{"compound": "ThPb3", "system": "thin (111)-oriented layer, about 11 Å thick", "method": "DFT-PBEsol", "work function Φ [eV]": 3.7}
{"compound": "Sn2S3Se", "space_group": "P3m1, trigonal", "system": "aluminum-for-tin substitution (next to 6 S), 1 in 8", "method": "PET-OMat-S+D3(BJ) (machine-learned potential)", "energy of substitution [eV]": -0.7}
{"compound": "Bi3TeSe3", "space_group": "P2_1/m, monoclinic", "system": "lead-for-bismuth substitution (next to 4 Se and 2 Te), 1 in 12", "method": "SCAN+rVV10", "N(E) within ~0.4 eV of E_F [states/eV per atom]": 0.278}
{"compound": "YLuO3 (0001) surface", "space_group": "R-3, rhombohedral", "system": "9.9 Å film", "method": "GAM", "ionization potential [eV]": 3.6}
{"compound": "CsBeF3", "space_group": "P2_12_12_1, orthorhombic", "method": "HISS", "calculated electronic band gap [eV]": 10.0}
{"compound": "MgCd2ZnSe4", "space_group": "P-42m, tetragonal", "system": "neutral antisite magnesium on the zinc sublattice, 32-atom cell, from the pure elements", "method": "PET-OMAD-S (machine-learned potential)", "defect formation enthalpy ΔH_f [eV]": -1.1}
{"compound": "Ti3W", "space_group": "Cmcm, orthorhombic", "system": "neutral titanium vacancy (14-fold site), 32-atom cell", "method": "r2SCAN+rVV10", "N(E) within ~0.4 eV of E_F [states/eV per atom]": 1.373}
{"compound": "M-YTaO4", "space_group": "C2/c, monoclinic", "system": "hydrogen-for-oxygen substitution (3-fold site), 1 in 16", "method": "DFT-HSE06", "calculated largest E_g near the Fermi energy [eV]": 3.885, "calculated occupied-unoccupied gap [eV]": 1.686, "net spin magnetisation per cell [μ_B]": 1, "expt.": "undoped YTaO4 (C2/c): optical gap 5.0 eV (single crystal, absorption edge from Tauc plots of polarized transmittance)"}
{"compound": "PdIn6", "space_group": "P4/mmm, tetragonal", "method": "DFT-r2SCAN", "a-axis lattice constant [Å]": 4.532, "cell parameter along the c axis [Å]": 8.367}
{"compound": "TiSnSb (100) surface", "space_group": "Fddd, orthorhombic", "system": "8.2 Å film", "method": "DFT-HSE06", "N(E) within ~0.2 eV of E_F [states/eV per atom]": 0.502}
{"compound": "SiGe", "space_group": "P-4m2, tetragonal", "system": "neutral germanium vacancy (next to 2 Ge and 2 Si), 64-atom cell", "method": "HLE16", "remark": "doubtful", "net spin magnetisation per cell [μ_B]": 2.001}
{"compound": "Sc5ZrP6", "space_group": "C2/m, monoclinic", "method": "DFT-HSE06", "remark": "doubtful: it includes the strain energy of another functional's geometry", "E_f [eV per atom]": -1.7}
{"compound": "Ti2Ga5", "space_group": "P4/mbm, tetragonal", "method": "DFT-r2SCAN", "a-axis lattice constant [Å]": 9.106, "cell parameter along the c axis [Å]": 2.771}
{"compound": "Ba8SrPt4", "space_group": "P-1, triclinic", "method": "DFT-HSE06", "N(E) within ~0.4 eV of E_F [states/eV per atom]": 0.557}
{"compound": "La4Ge2As", "space_group": "I-42d", "system": "Sb substituting for As, 1 in 4", "method": "DFT-HSE06", "energy of substitution [eV]": 0.5}
{"compound": "Ti3C2As", "space_group": "P63/mmc", "method": "DFT-HSE06", "N(E) within ~0.4 eV of E_F [states/eV per atom]": 0.358}
{"compound": "MgYCu", "space_group": "P-62m, hexagonal", "method": "OFR2", "calculated electronic band gap [eV]": 0.0}
{"compound": "AlAsSiS", "space_group": "P3m1, trigonal", "system": "free-standing 2D crystal, 1 layer", "method": "rVV10", "cleavage energy E_cl [J/m^2]": 0.3}
{"compound": "Mg3Ru3Ga2B", "space_group": "P-62m, hexagonal", "system": "neutral antisite magnesium on the ruthenium sublattice, 27-atom cell", "method": "HSE03", "N(E) within ~0.4 eV of E_F [states/eV per atom]": 0.263}
{"compound": "TiFeCo4", "space_group": "F-43m", "method": "DFT-r2SCAN", "remark": "doubtful", "net spin magnetisation per cell [μ_B]": 34.22, "maximum spin magnetic moment on a single atom [μ_B]": 3.102}
{"compound": "CaPtF6", "space_group": "R-3, rhombohedral", "system": "lutetium-for-calcium substitution, 1 in 4", "method": "r2SCAN+D3(BJ)-ATM", "net spin magnetisation per cell [μ_B]": 1, "maximum spin magnetic moment on a single atom [μ_B]": 0.215}
{"compound": "LaHO2", "space_group": "P21/m", "method": "MACE-MPA-0+D3(BJ) (machine-learned potential)", "volume per atom [Å³/atom]": 13}
{"compound": "CaScHf2N4", "space_group": "Imma", "system": "(110) surface, 11.4 Å film", "method": "HISS", "N(E) within ~0.2 eV of E_F [states/eV per atom]": 0.100}
{"compound": "SrBi2Al2O7", "space_group": "R32, rhombohedral", "system": "silicon-for-bismuth substitution, 1 in 8", "method": "optB88-vdW", "net spin magnetisation per cell [μ_B]": 1, "maximum spin magnetic moment on a single atom [μ_B]": 0.612}
{"compound": "NbNi3", "space_group": "P63/mmc", "method": "DFT-PBEsol", "N(E) within ~0.2 eV of E_F [states/eV per atom]": 0.563}
{"compound": "Cu5Ge", "space_group": "R32", "system": "As substituting for Ge, 1 in 4", "method": "DFT-r2SCAN", "a-axis lattice constant [Å]": 4.476, "cell parameter along the c axis [Å]": 12.57, "⟨d⟩ from the doped site to its 12 NNs [Å]": 2.593, "relative variation of the volume per atom [%]": 0.582}
{"compound": "SrAg2Al5", "space_group": "Immm, orthorhombic", "system": "cadmium-for-silver substitution, 1 in 8", "method": "BEEF-vdW", "N(E) within ~0.4 eV of E_F [states/eV per atom]": 0.308}
{"compound": "Ba2WO5", "space_group": "Pnma, orthorhombic", "system": "cerium-for-barium substitution (site 1 of 2), 1 in 8", "method": "DFT-HSE06", "remark": "doubtful", "calculated largest E_g near the Fermi energy [eV]": 1.818, "net spin magnetisation per cell [μ_B]": 2, "expt.": "undoped Ba2WO5 (Pnma): band gap 3.9 eV (powder, UV-vis diffuse reflectance)"}
{"compound": "PtIn2 (311) surface", "space_group": "Fm-3m, cubic", "system": "9.6 Å film", "method": "DFT (LDA)", "work function Φ [eV]": 4.4}
{"compound": "Ni4Zn", "system": "thin (110)-oriented layer, about 12 Å thick ({210} on the underlying cubic axes), with Pt for the outermost Ni", "method": "HISS", "calculated electronic band gap [eV]": 0.0}
{"compound": "Cd4ZnS4Se", "space_group": "R3m, rhombohedral", "method": "PET-MAD-S 1.6 (machine-learned potential)", "volume per atom [Å³/atom]": 25}
{"compound": "GdRu3B2", "space_group": "P6/mmm, hexagonal", "method": "DFT-HSE06", "N(E) within ~0.4 eV of E_F [states/eV per atom]": 0.415, "spin polarisation near the Fermi level [%]": 30.44, "maximum spin magnetic moment on a single atom [μ_B]": 7.230}